First-principles data

MgGa2Al2 (space group I4/mmm) / r2SCAN / unit cell dimension a 4.105 Å / cell length c 11.03 Å / ρ 3.890 g/cc / mean nearest-neighbor separation 2.616 Å / shortest nearest-neighbor distance 2.392 Å
monoclinic Mg2ZrO4(010) surface (space group C2/m), 5.0 Å thin film / rigid-ion Morse (force field) / surface energy σ 1.90 J/m^2
monoclinic Ca2SiO4(001) surface (space group C2/c), 11.9 Å thin film / r2SCAN+rVV10 / ionisation energy 6.80 eV
B2 MnPd (space group Pm-3m), Cd substituting for Pd, 1 in 16 / r2SCAN (remark: not the ground state) / unit cell dimension a 3.122 Å / doped-site bond distance d_avg, averaged over the 8 nearest neighbours 2.761 Å / relative variation of the volume per atom 1.001 %
Rb2NaLiTe2 (space group P-4m2), neutral Te vacancy, 24-atom cell, from the pure elements / LDA (remark: doubtful: it includes the strain energy of another functional's geometry) / energy of formation 3.69 eV
monoclinic Ag5Cu6Al (space group Cm), neutral copper vacancy (site 5 of 6), calculated in a cell of 36 atoms / HSE06 / density of states within about 0.4 eV of the Fermi energy 0.231 states/eV per atom
monoclinic Ni2CuAl3 (space group P2_1/m), neutral nickel vacancy (site 1 of 2), 24 atoms per supercell, pure elements as reference / r2SCAN / energy of formation 1.32 eV
In5S8 (space group I-4m2) / PBEsol / density of states within about 0.4 eV of the Fermi energy 0.699 states/eV per atom
tetragonal SrCaAg2 (space group P4/mmm) / HLE17 / density of states within about 0.2 eV of the Fermi energy 0.878 states/eV per atom / mean magnitude of the group velocity on the Fermi surface 4.293 10⁵ m/s
hexagonal Rh3Pt (space group P6_3/mmc) / HSE06 / calculated bandgap 0.00 eV
tetragonal Li2BaTiO4 (space group I-42m), neutral oxygen vacancy, 32 atoms per supercell, pure elements as reference / MACE-MPA-0 (machine-learned potential) / energy of formation 6.20 eV
tetragonal Pt2Cu3 (space group P4_2/m), neutral copper vacancy (next to 6 Cu and 6 Pt), calculated in a cell of 40 atoms / r2SCAN+SOC / density of states within about 0.4 eV of the Fermi energy 0.613 states/eV per atom
orthorhombic FeCo5(010) surface (space group Cmmm), 15.8 Å thin film / PBEsol / work function Φ 4.71 eV
orthorhombic Au5Ag (space group Amm2), neutral silver vacancy, 36-atom simulation cell, Ag-rich chemical potentials / OFR2 (remark: doubtful: it includes the strain energy of another functional's geometry) / energy of formation 0.89 eV
triclinic VGa2Al8(001) surface (space group P-1), 13.9 Å thin film / r2SCAN / density of states within about 0.2 eV of the Fermi energy 0.511 states/eV per atom
rhombohedral Ca2AuO2Br(11-20) surface (space group R-3m), 5.7 Å thin film / HSE06 / mean nearest-neighbor separation 2.213 Å / slab thickness d between the centres of the outermost atoms 4.476 Å / shortest nearest-neighbor distance 1.998 Å
monoclinic VMoAs4 (space group Cm), phosphorus-on-arsenic substitution (next to 3 As, 2 Mo and 1 V), 1/24 substitution / optPBE-vdW / substitution energy E_sub -0.33 eV
CaAl2Te4 (space group I422), (100) surface, 12.0 Å film / sX-LDA / calculated Eg^dir 2.046 eV
Bi3SeS3 (space group P21/m) / PBEsol / GH 16.03 GPa / VRH Young's modulus 42.57 GPa / ν (Hill average) 0.328 / polycrystalline longitudinal sound velocity 3.038 km/s / transverse acoustic velocity vT in polycrystalline form 1.536 km/s / elastic Debye temperature θD 168.8 K
hexagonal EuHgPb(10-10) surface (space group P6_3mc), 4.3 Å thin film / PBEsol+SOC (remark: doubtful: the average over energy may be far from the value at the Fermi level itself, and can even change the other way) / density of states within about 0.2 eV of the Fermi energy 1.494 states/eV per atom
monoclinic SrPd4Al8 (space group C2/m), neutral antisite palladium on the aluminum sublattice (10-fold site), calculated in a cell of 26 atoms / HSE06 / density of states within about 0.4 eV of the Fermi energy 0.282 states/eV per atom
AlB2-type TbB2 / OFR2 / density of states within about 0.2 eV of the Fermi energy 1.217 states/eV per atom / mean magnitude of the group velocity on the Fermi surface 1.601 10⁵ m/s / spin polarization near EF -72.34 % / maximum site-projected spin moment 5.881 μ_B; vs expt.: ordered moment = 8.3 μB (for Tb, 5 K, neutron powder diffraction)
cubic Nb3S (space group Pm-3n) / r2SCAN / volume per atom 16.2 Å^3/atom
hexagonal Ti4InBiN2(11-20) surface (space group P-6m2), 8.0 Å thin film / r2SCAN / density of states within about 0.2 eV of the Fermi energy 0.614 states/eV per atom
trigonal AuCu2Sn3 (space group P-3m1), indium-on-tin substitution (site 2 of 3), 1/18 substitution / r2SCAN / unit cell dimension a 4.204 Å / cell length c 15.64 Å / doped-site bond distance d_avg, averaged over the 6 nearest neighbours 2.780 Å / relative variation of the volume per atom -0.184 %
tetragonal CsRbCd2As2 (space group P4mm) / r2SCAN / c44 8.49 GPa / ν (Hill average) 0.251 / polycrystalline longitudinal sound velocity 2.728 km/s / transverse acoustic velocity vT in polycrystalline form 1.572 km/s / elastic Debye temperature θD 165.5 K
trigonal La2Al2Pb3Ge (space group P3m1) / LDA (remark: doubtful: this method may have relaxed the cell to another structure than the given one) / volume per atom 26.6 Å^3/atom
B2 CoFe (space group Pm-3m) / r2SCAN / spin polarization near EF -44.81 % / maximum site-projected spin moment 3.024 μ_B; vs expt.: ordered moment = 3 μB (CuZn type, for Fe, ordered state)
Ni2GaP, film, in (010) orientation,, about 8 Å thick, orientation given in the ordered crystal's axes, with antimony in place of the outermost phosphorus / OFR2 / work function Φ 4.56 eV
Mg2SeS (space group P-4m2) / MS1 / MgSe–MgS mixing energy (F-43m endmembers as reference) 8.557 meV per atom
hexagonal Ti2Cu3Al (space group P6_3/mmc) / PBEsol / density of states within about 0.4 eV of the Fermi energy 0.910 states/eV per atom / spin polarization near EF 19.95 % / maximum site-projected spin moment 0.990 μ_B
trigonal SrYPt2P2(11-20) surface (space group P-3m1), 4.1 Å thin film / r2SCAN+SOC / work function Φ 3.65 eV